DFT results

Crystal & Symmetry & System & Functional & Remark & Result & experiment \\
\hline
Li2CO3 & P21/m & - & HSE06@PBE & - & calculated band gap Eg 7.1 eV & Li2CO3 (C2/c): optical gap = 7.5 eV (roughly, between 7.1 and 7.6 eV by the onset's assumed shape, at 295 K, by reflection electron energy loss spectroscopy) \\
PbGe7 & P3m1, no. 156 & neutral germanium vacancy defect (v_Ge) (site 4 of 7), Ge-rich limit, 32-atom supercell & DFT-PBEsol & doubtful: it includes the strain energy of another functional's geometry & formation enthalpy 0.3 eV & - \\
Al3P2As & Imm2, no. 44 & - & PET-OMAD-S (machine-learned potential) & - & average volume per atom 21 Å^3/atom & - \\
RuAl (ruthenium aluminide) & - & slab model of the (110) surface, thickness ~8 Å, Si replacing the outermost Al atoms & DFT-PBE & - & E_vac − EF 4.7 eV & - \\
AuAg3 & - & slab model of the (0001) surface, thickness ~7 Å, Pt replacing the outermost Ag atoms & revPBE & doubtful & electronic DOS in a window of about ±0.2 eV centered on the Fermi energy 0.785 states/eV per atom & - \\
wolframite-type scandium tantalate(010) surface & P2/c, no. 13 & 5.7 Å thick & DFT (r2SCAN) & - & E_vac − E_CBM 3.0 eV & - \\
K3Au3Sb2 & R-3m, no. 166 & - & DFT-PBEsol & - & ω_max(Γ) of the simulation cell 191.7 cm^-1 & - \\
In5GaAl3Sb3As6 & P31m, no. 157 & - & DFT-PBEsol & - & average volume per atom 28 Å^3/atom & - \\
InGaSeTe & - & neutral selenium on the tellurium site (Se_Te) in a sheet, relative to the pure elements, supercell of 36 atoms & DFT-PBE & - & formation enthalpy -0.4 eV & - \\
ZrTi4N5 & I4/m, no. 87 & molybdenum replacing titanium (Mo_Ti), sublattice concentration 1/16 & DFT-PBEsol & - & substitution energy E_sub 2.9 eV & - \\
Cd2SSe(11-20) surface & P3m1, no. 156 & 4.3 Å thick & DFT-PBE & - & nearest-neighbor distance averaged over all atoms 2.516 Å; separation of the film's two opposite outermost atomic planes 2.732 Å; minimum distance between any two atoms 2.482 Å & - \\
TiGe3As4O2 & P1 & - & DFT-PBE & - & ΔHf -0.5 eV/atom & - \\